Within DFT-r2SCAN, CoAsS [P213] is found to have a V/N of 14.3 Å3/atom. Measurements on CoAsS (Pca21) find a volume of 14.51 Å³/atom (diffraction).
Within DFT-PBEsol, SrCaCdAsSb [Cmc21] (uniaxially strained by -1% along [100]) is found to have a V/N of 28.3 Å3/atom.
La2Au2SbP [P3m1] was studied in PET-OMat-S (machine-learned potential), where its V/N equals 25.1 Å3/atom.
Within N12, Al3PBiSb [P3m1] is found to have a V/N of 26.3 Å3/atom.
Within DFT-HSE06, KGaGeSeS3 [P1] is found to have a V/N of 27.4 Å3/atom.
Within DFT (LDA), Au [Fm-3m] is found to have a V/N of 16.6 Å3/atom. Experiment gives it a volume of 16.88 Å³/atom (293 K, diffraction).
Ni2Ge [P63/mmc] (+0.5% (11-20) biaxial strain) was studied in PET-OMat-S (machine-learned potential), where its V/N equals 11.9 Å3/atom.
Within MS-PBEl, RuCo2GeSi2 [P4mm] is found to have a V/N of 11.7 Å3/atom.
CoB [P-6m2] was studied in optB88-vdW, where its V/N equals 8.5 Å3/atom. Experiment gives CoB (Pnma) a volume of 7.86 Å³/atom (diffraction).
VCo3Si4 [R3] was studied in DFT-PBEsol, where its V/N equals 11.3 Å3/atom.
Within MS-PBEl, Rb2MnI5Br [I4mm] is found to have a V/N of 44.1 Å3/atom.
SnGe2STe2 [P3m1] was studied in PET-OMAD-S (machine-learned potential), where its V/N equals 25.4 Å3/atom.
Sb2SnSe5 [P1] (-0.8% biaxial strain in the (001) plane) was studied in SevenNet-l3i5+D3(BJ) (machine-learned potential), where its V/N equals 30.9 Å3/atom.
Within DFT-PBEsol, MoN [P63/mmc] (+1.2% biaxial strain in the (10-10) plane) is found to have a V/N of 10.0 Å3/atom. In experiments on unstrained MoN (P63mc), the volume is 10.01 Å³/atom (diffraction).
Within DFT-r2SCAN, CuPd2Al4 [Cmmm] is found to have a V/N of 15.0 Å3/atom.
ordered In0.5Al0.5Sb [R3m] was studied in DFT-r2SCAN, where its V/N equals 32.2 Å3/atom.
KSrHf2O6 [P4/mmm] was studied in optB88-vdW+U, where its V/N equals 14.2 Å3/atom.
YNi2Si2 [I4/mmm] was studied in DFT-PBEsol, where its V/N equals 14.5 Å3/atom. Measurements on YNi2Si2 (I4/mmm) find a volume of 14.97 Å³/atom (diffraction).
Within BEEF-vdW, 4H-ZnS [P63mc] is found to have a V/N of 20.5 Å3/atom. Experiment gives it a volume of 19.81 Å³/atom (4-layer polytype, diffraction).
TaZnGaGe [I-4m2] was studied in DFT-PBEsol, where its V/N equals 15.3 Å3/atom.
Rb2MgCdF6 [Fm-3m] was studied in WC, where its V/N equals 15.2 Å3/atom.
Within SevenNet-0 (machine-learned potential), NaTlIn2Cl4 [P2/m] is found to have a V/N of 30.9 Å3/atom.
Ti3Os [Immm] was studied in DFT-PBEsol, where its V/N equals 15.3 Å3/atom.
ScInAl2N4 [C2/m] (-0.8% (100) biaxial strain) was studied in DFT-PBEsol, where its V/N equals 10.0 Å3/atom.
Within DFT-r2SCAN, K2HOCl [P21/m] (uniaxially strained by +2% along [001]) is found to have a V/N of 21.1 Å3/atom.
NbTe3Se8 [C2/m] was studied in rVV10, where its V/N equals 27.5 Å3/atom.
Within HISS, Lu3SeS2 [P-3m1] is found to have a V/N of 20.2 Å3/atom.
Within DFT-r2SCAN, In5Sb3Te3 [Pmm2] is found to have a V/N of 36.7 Å3/atom.
Within SCAN, YZn2Al [R-3m] is found to have a V/N of 19.1 Å3/atom.
Within DFT-HSE06, WAu3 [P4/nmm] is found to have a V/N of 17.2 Å3/atom.
Within r2SCAN+SOC, Ti2VAu [P42/mmc] is found to have a V/N of 15.5 Å3/atom.
YAuAgAl [F-43m] was studied in PET-OMat-S (machine-learned potential), where its V/N equals 19.8 Å3/atom.